We ran rVV10 on HfTi4S3Se7 [P3m1] (on the lattice of HfSn4S3Se7) and found that its calculated band gap is 0.0 eV.
We ran MS2 on Ge1 Na1 Sb1 [R3m] and found that its volume is 27 Å³/atom.
When Al1 C2 N2 Ti3 [P3m1] is calculated with DFT-PBEsol, the lowest optical phonon at the zone centre (negative if imaginary) is 198.6 cm⁻¹, the resistivity from phonons at 300 K (in the basal plane) is 37.13 μΩ cm, the resistivity from phonons at 300 K (along c) is 16.23 μΩ cm, the electron-phonon coupling constant λ is 0.287 and the electrons' mean free path at 300 K is 7.767 nm.
We ran RPA@r2SCAN on B1 Ga3 N2 P2 [P-4m2] and found that its energy of formation is -0.4 eV/atom.
We ran r2SCAN+D3(BJ)-ATM on Ge1 Mg2 N4 Sn1 [Pmn21] (-1.5% axial strain in the [100] direction) and found that its mean electronic relative permittivity is 5.078 and its long-wavelength refractive index (mean over directions) is 2.253.
We ran PET-OMat-S (machine-learned potential) on Rh1 Ta4 Zr1 [P4/mmm] and found that its energy of formation is -0.1 eV/atom.
We ran DFT-PBEsol on ordered Rb0.8Na0.2H [R-3m] and found that its bulk modulus is 14 GPa.
When Lu1 O8 Sc1 Ta2 [I-4m2] is calculated with MACE-MPA-0 (machine-learned potential), the volume is 14 Å³/atom.
We ran DD-r2SCANH on Ge1 Hf1 O4 [C2/m] and found that its calculated band gap is 6.8 eV.
When Al5PSb4 [I-4] (+2.4% biaxial strain in the (001) plane, other dimensions held) is calculated with PET-OMAD-S (machine-learned potential), the energy relative to the unstrained cell is 11.57 meV/atom and the mean in-plane stress, positive in tension is 2.715 GPa.
We ran r2SCAN+rVV10 on Ba3Sb2O8 [R-3m] (+2.4% biaxial strain in the (0001) plane) and found that its energy relative to the unstrained cell is 6.480 meV/atom and its mean in-plane stress, positive in tension is 2.410 GPa.
When ordered Pd2Ge0.5Si0.5 [P4/mmm] is calculated with DFT-HSE06 (remark: without LO-TO splitting), the top optical phonon is 360 cm-1.
We ran PET-MAD-S 1.6 (machine-learned potential) on Cd5 S1 Se3 Te1 [R3m] (remark: without LO-TO splitting) and found that its top optical phonon is 271 cm-1.
When Co1 Mo1 Nb1 Ti1 [F-43m] is calculated with RPA@PBEsol (remark: doubtful: it includes the strain energy of another functional's geometry), the energy of formation is -0.2 eV/atom.
We ran DFT-HSE06 on Cd1 Rh2 Sn3 [Fmmm] (remark: without LO-TO splitting) and found that its top optical phonon is 225 cm-1.
We ran PET-OMAD-S (machine-learned potential) on Li2Be2PBi [P4mm] and found that its lowest optical phonon at the zone centre (negative if imaginary) is 87.33 cm⁻¹.
When Cl4 In1 K2 Tl1 [P2/m] is calculated with HSE06+BSE, the refractive index at 589 nm with excitons is 2.125.
When ordered NbAs0.25P0.75 [C2] (-1.5% biaxial strain parallel to (001)) is calculated with DFT-r2SCAN, the lattice constant a is 4.695 Å, the lattice constant b is 11.35 Å, the lattice constant c is 4.798 Å, the density is 7.006 g/cm³, the mean distance to the nearest neighbour is 2.516 Å and the shortest distance from P to its first shell of neighbours is 2.504 Å.
We ran DFT-r2SCAN on ordered Sn0.375Si0.125Ge0.5 [Cm] (P = 0.5 GPa) and found that its longest distance from Ge to its first shell of neighbours is 2.650 Å and its change in volume is -0.847 %.
When Y2S3 [C2/m] is calculated with DFT-r2SCAN, the static permittivity is 15.
When Ca1 Ge2 Mg1 Rh2 [P4mm] is calculated with DFT-PBEsol (remark: without LO-TO splitting), the top optical phonon is 257 cm-1.
We ran r2SCAN+D3(BJ) on CaCdF2Cl2 [P2/m] and found that its volume is 20 Å³/atom.
We ran WC on H1 K1 Rb2 Te1 [P4/mmm] and found that its elastic Debye temperature is 185.3 K.
When Al2 Cu4 Sc1 Ti1 [P4/mmm] is calculated with SOGGA11, the volume is 15 Å³/atom.
As measured, SnS (Pnma) at ambient pressure has a shear modulus of 23.11 GPa (polycrystal, 97% dense, ultrasonic speeds), a Young's modulus of 39.6 GPa (ultrasonic pulse echo), a Poisson's ratio of 0.251 (polycrystal, 97% dense, ultrasonic longitudinal and transverse speeds), a longitudinal speed of sound of 3715 m/s (ultrasonic pulse echo) and a transverse speed of sound of 1701 m/s (ultrasonic pulse echo). When orthorhombic SnS [Pnma] (P = 1.5 GPa) is calculated with DFT-r2SCAN, the shear modulus (Hill average) is 22.31 GPa, the Young's modulus (Hill average) is 55.53 GPa, the Poisson's ratio (Hill average) is 0.244, the longitudinal speed of sound in a polycrystal is 3.576 km/s and the transverse speed of sound in a polycrystal is 2.080 km/s.
We ran DFT-r2SCAN on Ca2 S2 Se1 Sn1 [C2] and found that its mean distance from S to its 6 nearest neighbours is 2.901 Å and its mean distance from Se to its 6 nearest neighbours is 2.951 Å.
When Ag1 O4 V1 Zn1 [I-4] (+0.8% biaxial strain parallel to (100)) is calculated with SevenNet-0 (machine-learned potential), the volume is 16 Å³/atom.
When Al1 Sn1 Y1 [P-6m2] (cell parameters taken from LaAlSn) is calculated with DFT-HSE06, the density of states within about 0.2 eV of the Fermi level is 0.257 states/eV per atom and the mean Fermi velocity is 5.325 10⁵ m/s.
When As1 F5 K2 [I4mm] is calculated with DFT-HSE06, the lowest optical phonon at the zone centre (negative if imaginary) is 44.38 cm⁻¹.
When Ca1 N2 Sr1 Zn1 [I4mm] is calculated with DFT-r2SCAN, the mean lattice thermal conductivity at 300 K is 4.850 W/(m K), the lattice thermal conductivity across the c axis at 300 K is 4.754 W/(m K), the lattice thermal conductivity along the c axis at 300 K is 5.042 W/(m K) and the mean lattice thermal conductivity at 300 K with a single isotope of each element is 4.938 W/(m K).
When ordered Ge0.75Si0.25 [Pmma] (+1.5% biaxial strain parallel to (010)) is calculated with DFT-PBEsol, the lowest optical phonon at the zone centre (negative if imaginary) is 66.26 cm⁻¹.
When Cd1 S5 Se3 Zn7 [P3m1] (cell parameters taken from MgZn7S5Se3) is calculated with DFT-PBEsol, the calculated band gap is 0.8 eV.